Calculated properties

Task: estimate the r2SCAN result for HfZrRuSi2 (C2/m).
Answer: average distance between Ru and its 4 nearest neighbours 2.382 angstrom

Task: estimate the r²SCAN+SOC result for IrMg2Zn2 (#15) (remark: doubtful: it includes the strain energy of another functional's geometry).
Answer: heat of formation -0.28 eV per atom

Q: What does PBEsol give for a Mg-for-Ga substitution (MgGa) (site 1 of 3) in ordered Ga0.5Al0.5As0.5Sb0.5 (#8) (1 out of 9) (remark: doubtful)?
A: The ΔE_sub is 0.04 eV.

Task: estimate the r²SCAN+SOC result for the (110) surface of Ba2Sr8Mg (C2/m) (6.1 Å film).
Answer: N(E) within ~0.2 eV of E_F 1.458 states/eV per atom

Task: estimate the PBEsol result for a neutral Sn vacancy (site 2 of 2) in SnSi3C2Ge2 (P3m1) (48-atom cell, from the pure elements).
Answer: defect formation enthalpy ΔH_f 0.23 eV

Task: estimate the r2SCAN result for Nb2IrSi2 (P4/mbm).
Answer: cell length a 6.106 angstrom, unit-cell parameter c 4.051 angstrom, density 9.546 g cm⁻³, nearest-neighbor distance averaged over all atoms 2.474 angstrom and shortest interatomic distance 2.334 angstrom

Task: estimate the HSE06 result for Ba8Zn4N4SbAs2P (Cm).
Answer: volume 26.6 Å^3/atom

Q: What does PBEsol give for the (100) surface of IrLaOSb (#129) (d_slab = 12.6 Å)?
A: The E_vac − E_F is 3.55 eV.

Task: estimate the PBEsol result for the neutral C interstitial (C_i) in As4Ba2Cu3Mg (#115) (30-atom supercell).
Answer: N(E) within ~0.4 eV of E_F 0.295 states/eV per atom

Q: What does HSE06 give for a Si-for-Ga substitution (SiGa) in CoGaGeRu (#216) (1 out of 8)?
A: The ΔE_sub is 0.15 eV.

Task: estimate the SOGGA result for F18Os2RuZn3 (#143).
Answer: calculated energy band gap 0.00 eV

Measurements on GaAl2N3 (alloy, P63mc) find a band gap of 4.87 eV (film, optical transmittance and reflectance).
Q: What does EV93 give for the (10-10) surface of GaAl2N3 (P31m) (9.4 Å film)?
A: The calculated energy band gap is 2.73 eV.

Q: What does PBEsol give for HfV2Ta6C6 (Immm)?
A: The N(E) within ~0.4 eV of E_F is 0.469 states/eV per atom and the excess enthalpy over a mechanical mixture of Immm HfTa2C2 and Immm VTa2C2 is 37.62 meV/atom.

Task: estimate the HSE06 result for the (11-20) surface of C2PSbTi4 (#187) (d_slab = 7.9 Å).
Answer: calculated energy band gap 0.00 eV

Q: What does r2SCAN give for a neutral As-on-Ga antisite (AsGa) (next to 1 As and 3 Sb) in AsGa3In3Sb5 (#8) (36-atom supercell)?
A: The average outward breathing displacement of the defect's nearest neighbours is 0.111 angstrom and the maximum host-atom displacement is 0.193 angstrom.

Q: What does r2SCAN give for a Hf-for-Ti substitution (HfTi) (site 1 of 2) in O8SrTi4 (#166) (1 out of 8) (remark: doubtful)?
A: The ΔE_sub is -0.38 eV.